Computed values

| crystal | space group | theory | volume [Å³ per atom] | experimental value |
|---|---|---|---|---|
| AlB2-type HfB2 | P6/mmm | r2SCAN | 9.9 | volume = 9.90 Å³/atom (diffraction) |
| KCs2OI | #123 | HSE06 | 37.7 | - |